When InScN2 in R-3m is calculated with vdW-DF-cx, the V/N is 12.1 Å3/atom.
We ran GGA-PBE on Ga2InAs3 in I-4m2 and found that its V/N is 25.7 Å3/atom.
We ran GGA-PBE on HgPbCs2Br6 in P4/mmm (pressurized to 1.5 GPa) and found that its V/N is 37.5 Å3/atom.
We ran SevenNet-0+D3(BJ) (machine-learned potential) on sinoite (Si2N2O) and found that its V/N is 11.9 Å3/atom. When it is measured, the volume is 11.76 Å³/atom (diffraction).